HSE06 predicts that tetragonal SmNiRuGe2 [I-4m2] (at p = 1.5 GPa) has a density of electronic states g(E) within roughly 0.2 eV on either side of the Fermi level of 0.368 states/eV per atom, a spin polarisation in the vicinity of the Fermi level of 34.74 % and a max. atomic spin moment m_s of 5.798 μB. PBEsol gives Rh2MnIn [P4/mmm] (spins up-up-down) a calculated E_gap of 0.00 eV. r2SCAN predicts that trigonal Co6PtGe4 [P3m1] (remark: doubtful) has a heat of formation of 0.00 eV atom⁻¹. HSE06 predicts that monoclinic MgCdZn4O6 [Cm] has an average of the 4 shortest interatomic distances from the O site of 2.022 Å. r2SCAN gives tetragonal LiHg2AlSe4 [I-42m] a calculated E_gap of 1.13 eV. rSCAN predicts that rhombohedral In4GaAs4Sb [R3m] has a calculated E_gap of 0.00 eV. rev-vdW-DF2 predicts that monoclinic MnPdSeS3 [Cm] (-0.8% [010] uniaxial strain) has a net magnetization of 0.43 Bohr magnetons per atom. LDA gives Rb4HfS4 [I-42m] (remark: doubtful: it relaxed to a cell whose proportions differ from the given one's by over 8%) a heat of formation of -1.46 eV atom⁻¹. r2SCAN gives orthorhombic Y4Co3Zn [Pmm2] ((010) biaxial strain, ε = -0.5%) (remark: doubtful: it relaxed to a cell whose proportions differ from the given one's by over 8%) a mean atomic volume of 21.6 Å^3/atom. r2SCAN+D3(BJ) predicts that monoclinic C6Br3F3 [C2/c] (remark: doubtful) has a hole conductivity effective mass (directional harmonic mean) of 3.304 m0. r2SCAN gives tetragonal Pt4Cd3Al [I4/mmm] an elastic tensor component C33 of 235.1 GPa, an elastic tensor component C44 of 67.51 GPa, an aggregate shear-wave velocity V_S of 2.027 km/s and a Debye temperature Θ_D from the average sound velocity of 267.0 K. PBEsol gives RaO [F-43m] a mean atomic volume of 27.7 Å^3/atom. GLLB-SC gives trigonal Ba2AlGaSn2H2 [P3m1] (+0.75% [0001] uniaxial strain) a calculated E_g^dir of 0.748 eV. HSE06 gives monoclinic LiFeBr2I2 [C2] a max. atomic spin moment m_s of 3.962 μB. RS-DDH predicts that monoclinic Sr5N2SeS [Cm] has a calculated E_gap of 1.77 eV. mBJ gives orthorhombic LaScO2Se [Cmcm] (remark: doubtful) a hole conductivity effective mass (directional harmonic mean) of 0.801 m0. SevenNet-l3i5 (machine-learned potential) predicts that scheelite-type ScVO4 [I4_1/a] ((001) biaxial strain, ε = +1%) has a mean atomic volume of 10.9 Å^3/atom. Measurements on unstrained ScVO4 (I41/amd) find a volume of 11.72 Å³/atom (diffraction). PBEsol gives monoclinic InSeF [C2/m] a hole conductivity effective mass (directional harmonic mean) of 0.675 m0. r2SCAN gives tetragonal AgInPb5 [P4/mmm] a mean atomic volume of 30.0 Å^3/atom. EAM (force field) predicts that PtNi [Pmmn] (-1% uniaxial strain along [001]) has a mean atomic volume of 12.7 Å^3/atom. r2SCAN predicts that orthorhombic Al6AsS4 [Cmcm] has a mean atomic volume of 19.1 Å^3/atom. r2SCAN predicts that monoclinic LaY5As6 [C2/m] ((010) biaxial strain, ε = -2%) has a mean atomic volume of 24.8 Å^3/atom. PBEsol predicts that cubic K2OsBr6 [Fm-3m] (ε = +2% along [111], all other strain components zero) has a net magnetization of 0.22 Bohr magnetons per atom. PBEsol predicts that orthorhombic Mn3B4 [Immm] ((010) biaxial strain, ε = -1%) has a longest B bond length in the first coordination shell of 1.757 Å and an ε_⊥ (normal to the (010) plane) of 0.623 %. r2SCAN gives RbNaPo [P4/nmm] an electron effective mass m* of 0.19 m0. r2SCAN gives monoclinic Mg2SnCdSe4 [C2/m] a mean atomic volume of 22.9 Å^3/atom. r2SCAN gives monoclinic CaPbCu4O6 [P2_1/m] (remark: doubtful: the k-mesh, or the interpolation on it, may be too coarse) a VRH shear modulus G of 23.91 GPa and a Young's modulus E in the Hill approximation of 64.19 GPa. EAM (force field) predicts that tetragonal Ni3Au4 [I4/mmm] (ε = +2.4% along [100], all other strain components zero) has a strain energy of 4.602 meV atom⁻¹ and an axial stress under uniaxial loading (tensile positive) of 4.085 GPa. HSE06+BSE gives rhombohedral ZnH12TeO9 [R3] (at p = 3 GPa) a binding energy E_bind of the lowest momentum-direct exciton of 1.861 eV, a lowest optically allowed excitonic transition energy of 4.072 eV and a refractive index at λ = 589 nm from the Bethe–Salpeter equation of 1.731. rVV10 predicts that monoclinic C7Br5N [Pc] (remark: without LO-TO splitting) has a highest-frequency Γ mode without LO–TO splitting of 2171 cm⁻¹. PBEsol gives trigonal Fr2SnH6 [P-3m1] an electron effective mass m* of 0.30 m0. r2SCAN+D3(BJ) predicts that rhombohedral MgCdPt3Si [R3m] has a mean atomic volume of 16.0 Å^3/atom.